{"formula": "Ni5SbO8", "sg": "Immm", "xc": "r2SCAN+U", "cell volume per atom [A^3/atom]": 11}
{"formula": "Rb2KInCl6", "sg": "Fm-3m", "xc": "r2SCAN+rVV10", "cell volume per atom [A^3/atom]": 31}
{"formula": "MgVMnH6", "sg": "F-43m", "xc": "r²SCAN", "cell volume per atom [A^3/atom]": 7}
{"formula": "Tl2MnCl6", "sg": "Fm-3m", "xc": "GGA-PBE", "cell volume per atom [A^3/atom]": 27}
{"formula": "VSBr3", "sg": "Cmm2", "xc": "r2SCAN+U+rVV10", "cell volume per atom [A^3/atom]": 27}
{"formula": "VMn2Co3As3", "sg": "Imm2", "xc": "r²SCAN", "cell volume per atom [A^3/atom]": 14}
{"formula": "HfW2N4", "sg": "Pnnm", "xc": "r²SCAN", "cell volume per atom [A^3/atom]": 11}
{"formula": "Ta2CCl2", "sg": "R-3m", "xc": "r²SCAN", "cell volume per atom [A^3/atom]": 18}
{"formula": "NaLuTe2", "sg": "R-3m", "xc": "r2SCAN+rVV10", "cell volume per atom [A^3/atom]": 30}
{"formula": "ThBC", "sg": "I41/amd", "xc": "r²SCAN", "cell volume per atom [A^3/atom]": 15}
{"formula": "vacancy-ordered double perovskite Rb2PtBr6", "sg": "Fm-3m", "xc": "r²SCAN", "cell volume per atom [A^3/atom]": 32}
{"formula": "YTaN3", "sg": "Pbam", "xc": "r²SCAN", "cell volume per atom [A^3/atom]": 13}
{"formula": "KLaTe4", "sg": "P4/nbm", "xc": "r2SCAN+rVV10", "cell volume per atom [A^3/atom]": 36}
{"formula": "Na2AuP", "sg": "Cmcm", "xc": "r2SCAN+rVV10", "cell volume per atom [A^3/atom]": 21}
{"formula": "strontium iron niobate (Sr2FeNbO6)", "sg": "Fm-3m", "xc": "r²SCAN", "cell volume per atom [A^3/atom]": 13}
{"formula": "K3Mo2Cl9", "sg": "R3", "xc": "r2SCAN+U+rVV10", "cell volume per atom [A^3/atom]": 26, "lab value": "K3Mo2Cl9 (P63/m): volume = 25.91 Å³/atom (diffraction)"}
{"formula": "cesium aluminate (CsAlO2)", "sg": "Fd-3m", "xc": "r2SCAN+rVV10", "cell volume per atom [A^3/atom]": 17, "lab value": "volume = 16.60 Å³/atom (diffraction)"}
{"formula": "CaCu2In", "sg": "R-3m", "xc": "r²SCAN", "cell volume per atom [A^3/atom]": 21}
{"formula": "KNaCa3Sn2", "sg": "R3m", "xc": "r²SCAN", "cell volume per atom [A^3/atom]": 33}
{"formula": "Li3Mg2IrO6", "sg": "C2/m", "xc": "r²SCAN", "cell volume per atom [A^3/atom]": 9}
{"formula": "LiCoP3O9", "sg": "P212121", "xc": "r2SCAN+U", "cell volume per atom [A^3/atom]": 11}
{"formula": "WAs2", "sg": "C2/m", "case": "no spin", "xc": "r2SCAN+D4", "cell volume per atom [A^3/atom]": 17}
{"formula": "lithium metaborate (LiBO2)", "sg": "Cmc21", "xc": "HSE", "cell volume per atom [A^3/atom]": 10, "lab value": "LiBO2 (P21/c): volume = 9.26 Å³/atom (diffraction)"}
{"formula": "Ta3WMoC4", "sg": "R3m", "case": "spin-unpolarized", "xc": "r²SCAN", "cell volume per atom [A^3/atom]": 12}